BiAgBa in P6<sub>3</sub>/mmc was studied in PET-MAD-S 1.6 (machine-learned potential), where its volume equals 33 Å³/atom. In the lab, it shows a volume of 32.17 Å³/atom (293 K, diffraction).
Within MACE-MPA-0 (machine-learned potential), VPdIr4 in C2/m is found to have a volume of 14 Å³/atom.
Within PBEsol, RuFeV<sub>2</sub>Ta<sub>4</sub> in P4/mmm (1/1 superlattice) is found to have a volume of 15 Å³/atom.
Mg2PdCu3 in R-3m was studied in r2SCAN, where its volume equals 15 Å³/atom.
ZnHf<sub>2</sub>N in Cmcm was studied in PET-OMat-S (machine-learned potential), where its volume equals 15 Å³/atom.
PtMoSi in Pnma was studied in PET-MAD-S 1.6 (machine-learned potential), where its volume equals 14 Å³/atom.
Within r2SCAN, PdCoSi<sub>2</sub> in Pmn2<sub>1</sub> (2/2 superlattice) is found to have a volume of 13 Å³/atom.
CaMgNbN3 in C2 was studied in PET-MAD-S 1.6 (machine-learned potential), where its volume equals 14 Å³/atom.